Calculated properties

crystal & symmetry & case & theory & remark & result & measured \\
\hline
MgZr2Al & P4/mmm & - & PET-OMAD-S (machine-learned potential) & - & heat of formation -0.2 eV per atom & - \\
tetragonal CaWO$_{4}$ (calcium tungstate) & I4$_{1}$/a, #88 & +1.5% [001]/[110] shear strain & PBEsol & without LO-TO splitting & top zone-centre optical mode 906 1/cm & unstrained CaWO4 (scheelite, I41/a): highest zone-centre phonon = 912 cm⁻¹ (quoted from earlier observation) \\
orthorhombic Pt-Ag-Ti-Cu compound Pt$_{4}$AgTiCu$_{4}$ & Pmmm, #47 & - & r2SCAN & - & heat of formation -0.4 eV per atom & - \\
monoclinic sodium bismuth fluoride (Na$_{5}$BiF$_{8}$) & C2/m, #12 & - & r2SCAN & - & density ρ 3.628 g/cm^3; average nearest-neighbor distance ⟨d$_{NN}$⟩ 2.233 Å; unit cell dimension a 11.56 Å; b lattice parameter 6.678 Å; lattice parameter c 6.833 Å; β angle of the conventional unit cell 124.4 deg & - \\
orthorhombic LiInS$_{2}$ (lithium thioindate) & Pmn2$_{1}$, #31 & - & rev-vdW-DF2 & - & heat of formation -1.0 eV per atom & - \\
orthorhombic Li$_{4}$Rb$_{2}$PSb & Pmm2, #25 & at the lattice parameters of Cs$_{2}$Li$_{4}$PSb & GW (G0W0 from r2SCAN) & - & calculated minimum direct energy gap 1.381 eV & - \\
tetragonal Hf-Zr-Mo-Co compound HfZrMoCo & P4mm, #99 & at the lattice parameters of HfZrMoRh & MS-B86bl & - & N(E) within ~0.2 eV of E$_{F}$ 0.895 states/eV per atom; average electron speed at the Fermi level 3.731 10⁵ m/s; DOS spin polarization near E$_{F}$ -2.87 %; maximum atom-resolved spin moment 1.214 Bohr magnetons & - \\
rock salt indium arsenide & - & +2% equibiaxial strain in (001) & PBEsol & - & N(E) within ~0.2 eV of E$_{F}$ 0.592 states/eV per atom; average electron speed at the Fermi level 8.163 10⁵ m/s; E(ε) − E(0) 9.200 meV per atom; mean in-plane stress σ$_{∥}$ (positive = tensile) 3.006 GPa & - \\
monoclinic BaSe$_{2}$Te & Cc, #9 & - & PET-MAD-S 1.6+D3(BJ) (machine-learned potential) & doubtful: it relaxed to a cell whose proportions differ from the given one's by over 8% & compression modulus 21 GPa & - \\
orthorhombic ordered Cs$_{0.5}$Rb$_{0.5}$Se & Pmc2$_{1}$, #26 & - & PBEsol & - & compression modulus 14 GPa & - \\
Ca2Y2AgAuSe2Te4 & Amm2 & on the lattice of Sr2Y2AgAuSe2Te4 & r2SCAN & - & average nearest-neighbor distance ⟨d$_{NN}$⟩ 2.828 Å; average distance from the Ca site to its 2 nearest neighbors 3.073 Å & - \\
tetragonal cobalt chromium sulfide (Co$_{2}$CrS$_{4}$) & P-42m, #111 & - & HSE06 & doubtful & magnetic moment 0.6 μB per atom & - \\
trigonal tantalum vanadium nitride (TaVN) & P-3m1, #164 & - & PBEsol & - & N(E) within ~0.2 eV of E$_{F}$ 0.537 states/eV per atom; Voigt–Reuss–Hill shear modulus 111.5 GPa; Hill-averaged Young's modulus 293.2 GPa; c$_{11}$ 432.6 GPa; c$_{12}$ 115.8 GPa; c$_{13}$ 217.9 GPa & - \\
trigonal Fe-Al-Sn compound Fe$_{3}$Al$_{2}$Sn & P-3m1, #164 & - & PET-OMat-S (machine-learned potential) & - & Voigt–Reuss–Hill shear modulus 79.63 GPa; Hill-averaged Young's modulus 203.9 GPa; c$_{11}$ 275.7 GPa; c$_{12}$ 102.8 GPa; c$_{13}$ 89.53 GPa; c$_{33}$ 278.3 GPa & - \\
tetragonal rubidium potassium lithium selenide (RbKLi$_{2}$Se$_{2}$) & P4mm, #99 & (110)-plane biaxial strain: +3%, cell clamped out of plane & LDA & - & E(ε) − E(0) 8.366 meV per atom; mean in-plane stress σ$_{∥}$ (positive = tensile) 1.740 GPa & - \\
cubic cesium silver lead fluoride (Cs$_{2}$AgPbF$_{6}$) & Fm-3m, #225 & - & r2SCAN & - & unit cell dimension a 9.216 Å; density ρ 5.897 g/cm^3; average nearest-neighbor distance ⟨d$_{NN}$⟩ 2.492 Å & - \\
rhombohedral Al$_{3}$B$_{2}$P$_{3}$As$_{2}$ & R3m, #160 & - & LDA & - & atomic volume 17 A^3/atom & - \\
monoclinic Zn$_{3}$CdSe$_{2}$STe & Cm, #8 & - & PBEsol & - & atomic volume 24 A^3/atom & - \\
TaMoAuPt & Pmmm & - & PBEsol & - & heat of formation -0.2 eV per atom & - \\
triclinic Ta-Nb-W-Mo compound TaNbW$_{2}$Mo$_{8}$ & P-1, #2 & +2.4% equibiaxial strain in (100) & PBEsol & doubtful & E(ε) − E(0) 23.63 meV per atom & - \\
Sc3Tl2InSe6 & C2/m & - & HISS & - & calculated minimum direct energy gap 1.639 eV; m$_{h}$* (harmonic average over directions) 0.231 m_0 & - \\
MgCd4SeS4 & I-4 & - & vdW-DF3-opt2 & - & calculated energy band gap 1.2 eV & - \\
hexagonal zirconium lithium silicide (ZrLiSi) & P-6m2, #187 & - & r2SCAN & - & atomic volume 16 A^3/atom & - \\
tetragonal zirconium molybdenum germanide (ZrMo$_{5}$Ge$_{2}$) & P-4m2, #115 & - & MS-B86bl & - & atomic volume 16 A^3/atom & - \\